Computed values

orthorhombic ScPb$_{2}$TaO$_{6}$ (space group Pmm2), Pmm2 order with 67% unlike pairs / PBEsol (remark: doubtful) / hole eff. mass (directional harmonic avg.): 0.691 mₑ
tetragonal Ag$_{2}$GaAlTe$_{4}$ (space group I$\bar{4}$) / LDA / theoretical direct band gap: 0.661 eV
orthorhombic NaSbO$_{3}$ (space group Cmcm) / r2SCAN+D3(BJ) (remark: doubtful: it includes the strain energy of another functional's geometry) / relative energy vs. the Pnma polymorph: 11.13 meV atom⁻¹
TaWS2Se2 (space group Pm) / rSCAN (remark: doubtful: it includes the strain energy of another functional's geometry) / E$_{form}$: -0.87 eV per atom
orthorhombic CrCl$_{2}$ (space group Pnn2), -0.8% biaxial strain in the (001) plane / SevenNet-0 (machine-learned potential) / V/N: 24.5 Å³ per atom; vs expt.: unstrained CrCl2 (Pnnm): volume 23.00 Å³/atom (diffraction)
SnF2Br2 (space group Cmmm), +2.4% biaxial strain in the (010) plane / rVV10 / lowest ω$_{opt}$(Γ) (< 0 if imaginary): 42.06 cm⁻¹
orthorhombic TaIrNi (space group Pnma) / PBEsol / V/N: 14.2 Å³ per atom
tetragonal MgScSe$_{2}$I (space group I$\bar{4}$m2) / PBE / theoretical energy band gap: 1.72 eV
orthorhombic CuCo$_{7}$V$_{4}$O$_{16}$ (space group Pmm2) / PBE+U / lattice constant a: 6.027 angstrom / length of lattice vector b: 6.062 angstrom / cell parameter along the c axis: 8.395 angstrom
ScNb2VB4 (space group P1) / PBE / V/N: 11.2 Å³ per atom
trigonal CdZnS$_{2}$ (space group P3m1), +1% biaxial strain in the (10-10) plane / MACE-MPA-0 (machine-learned potential) / strain energy: 1.407 meV atom⁻¹ / average of the two in-plane principal stresses (tension taken as positive): 0.966 GPa
LiY2ZnIn2 (space group P-6m2) / PET-OMat-S (machine-learned potential) / c$_{44}$: 32.36 GPa / Hill-averaged Poisson ratio: 0.265 / isotropic aggregate V$_{P}$: 4.007 km s⁻¹ / shear sound speed (polycrystalline): 2.266 km s⁻¹ / elastic-constant Debye temperature T$_{D}$: 262.6 K
rhombohedral Al$_{2}$AsSb (space group R3m) / PBE / mass per unit volume: 3.890 g/cm³ / mean distance to the closest neighbouring atom: 2.541 angstrom / lattice constant a: 4.227 angstrom / cell parameter along the c axis: 20.75 angstrom / mean distance between the aluminum site and the 4 closest atoms: 2.592 angstrom
rhombohedral TaWMoN$_{3}$ (space group R3), +4.5% biaxial strain in the (0001) plane / PBEsol (remark: doubtful: the average over energy may be far from the value at the Fermi level itself, and can even change the other way) / DOS within ~0.2 eV of E$_{F}$: 0.519 states/eV per atom
cubic SnSi$_{7}$ (space group P$\bar{4}$3m), on the lattice of GeSi7 / PBEsol / Hill shear modulus: 51.20 GPa / polycrystalline Young's modulus (Hill): 132.5 GPa / c$_{11}$: 158.2 GPa / c$_{12}$: 81.70 GPa / c$_{44}$: 62.26 GPa / Hill-averaged Poisson ratio: 0.294
monoclinic TiHf$_{2}$NbO$_{8}$ (space group P2) / PBEsol / V/N: 13.0 Å³ per atom
AlH3 (space group R-3c), -0.8% biaxial strain in the (0001) plane / PBE / electron effective mass: 0.31 mₑ
NbMoSi4 (space group Cmmm) / PET-OMat-S (machine-learned potential) / Hill shear modulus: 134.3 GPa / polycrystalline Young's modulus (Hill): 324.5 GPa
trigonal TaW$_{2}$Mo$_{2}$C$_{5}$ (space group P3m1), P3m1 order with 7% unlike pairs / PET-OMat-S (machine-learned potential) / V/N: 10.7 Å³ per atom
fluorite ThO$_{2}$, +1% biaxial strain in the (001) plane / PBEsol+D3(BJ)-ATM (remark: doubtful) / hole eff. mass (directional harmonic avg.): 1.191 mₑ
trigonal Cd$_{3}$P$_{2}$ (space group P$\bar{3}$m1) / r2SCAN / mass per unit volume: 6.162 g/cm³ / mean distance to the closest neighbouring atom: 2.682 angstrom / lattice constant a: 4.233 angstrom / cell parameter along the c axis: 6.932 angstrom / avg. 1NN shell distance (Cd site): 2.775 angstrom; vs expt.: Cd3P2 (P42/nmc): density 5.6 g/cm³ (300 K, X-ray)
Z phase (NbCrN) / PBE / lattice constant a: 3.024 angstrom / cell parameter along the c axis: 7.368 angstrom / mass per unit volume: 7.831 g/cm³ / mean distance to the closest neighbouring atom: 2.069 angstrom / shortest N–X distance (X in the first shell): 2.026 angstrom / longest N–neighbour distance in the first coordination sphere: 2.320 angstrom; vs expt.: a = 3.029, c = 7.36 Å (powder X-ray diffraction)
monoclinic PbSi$_{2}$S (space group Cm), at 3 GPa / LDA / V/N: 20.0 Å³ per atom
monoclinic HfTi$_{3}$O$_{8}$ (space group C2/m), +1.5% uniaxial strain along [001] / PET-OMat-S+D3(BJ) (machine-learned potential) / strain energy: 1.142 meV atom⁻¹ / uniaxial stress (tension positive): 2.372 GPa
trigonal Se / PBE / c$_{33}$: 70.63 GPa / c$_{44}$: 11.77 GPa / Hill-averaged Poisson ratio: 0.224; vs expt.: C33 74.1 GPa, C44 14.8 GPa (trigonal, single crystal, 298 K), Poisson's ratio 0.27 (trigonal, isotropic value calculated from elastic data)
orthorhombic InNi$_{3}$ (space group Cmmm), on the lattice of PdNi3 / PBE / DOS within ~0.2 eV of E$_{F}$: 0.992 states/eV per atom / degree of spin polarisation around E$_{F}$: -22.03 % / maximum site-projected spin moment: 0.230 μB
orthorhombic HfTiSi$_{4}$ (space group F222), +1% uniaxial strain along [001] / PBE / longest Si–neighbour distance in the first coordination sphere: 3.317 angstrom / average strain perpendicular to the loading direction: -0.150 %
rutile VO$_{2}$, -2.4% biaxial strain in the (001) plane / MACE-MPA-0 (machine-learned potential) (remark: doubtful: it relaxed to a cell whose proportions differ from the given one's by over 8%) / strain energy: 11.20 meV atom⁻¹ / average of the two in-plane principal stresses (tension taken as positive): -7.540 GPa
tetragonal Hg$_{3}$S$_{2}$Te (space group I$\bar{4}$m2) / Stillinger-Weber (force field) / incompressibility: 56 GPa
K2TaNbO6 (space group P4/mmm), at 8 GPa / HSE06@PBE / theoretical direct band gap: 3.952 eV
diamond cubic Si (space group Fd-3m) / WC / incompressibility: 94 GPa; vs expt.: bulk modulus 99 GPa (diamond)
MoSe2, sheet, -1% biaxial strain in its plane / MACE-MPA-0+D3(BJ) (machine-learned potential) / strain energy: 2.836 meV atom⁻¹ / mean in-plane 2D stress (positive = tensile): -1.520 N/m